First-principles data

TiMo4Cu in F-43m by r2SCAN-L -> N(E) within ~0.2 eV of E_F 1.280 states/eV per atom
ZnTi2Te4 in C2/m by r2SCAN+rVV10 -> mean atomic volume 24.5 A^3/atom
Zr5Te4 in I4/m, +2% uniaxial strain along [100] by r2SCAN -> mean atomic volume 25.6 A^3/atom [measured: unstrained Zr5Te4 (I4/m): volume 24.74 Å³/atom (293 K, diffraction)]
Cs3RbSe2 in P-4m2 by SevenNet-l3i5 (machine-learned potential) -> lowest optical phonon frequency at Γ (imaginary shown as negative) 30.54 cm⁻¹
BeTe in F-43m, +1.2% uniaxial strain along [110] by LDA -> directional harmonic mean hole mass ⟨1/m_h*⟩⁻¹ 0.278 m_e, E_strained − E_unstrained 0.955 meV/atom, uniaxial normal stress (compression negative) 1.275 GPa
PdSnS4 in P2/m by optPBE-vdW (remark: doubtful: it includes the strain energy of another functional's geometry) -> heat of formation -0.40 eV per atom
PbGe3 in P3m1 by PBEsol -> N(E) within ~0.2 eV of E_F 0.428 states/eV per atom
RbPrSe2 in R-3m, under 1.5 GPa pressure by mBEEF -> net spin moment 0.50 Bohr magnetons per atom
Na3AlF6 in I4/mmm, at 20 GPa by PBEsol -> mean atomic volume 11.2 A^3/atom [measured: Na3AlF6 (P21/c) at ambient pressure: volume 11.75 Å³/atom (diffraction)]
C12H12S4 in P2_1/c, under 2 GPa pressure by LDA -> directional harmonic mean hole mass ⟨1/m_h*⟩⁻¹ 0.597 m_e
K2TlPO4 in Imm2 by DD-RSH-CAM -> calculated direct band gap 6.757 eV
CaSn2S3 in P-3m1 by PET-MAD-S 1.6 (machine-learned potential) -> mean atomic volume 24.5 A^3/atom
Ni5In3 in Cmmm by SevenNet-l3i5 (machine-learned potential) -> heat of formation -0.08 eV per atom
PdFe5B2 in Immm by HISS (remark: doubtful: it relaxed to a cell whose proportions differ from the given one's by over 8%) -> calculated E_gap 0.00 eV
LaCr2Si2 in I4/mmm, -1.6% uniaxial strain along [110] by r2SCAN -> mean atomic volume 18.5 A^3/atom
Ni3AgSn2Sb in Cm by HSE06 -> calculated E_gap 0.00 eV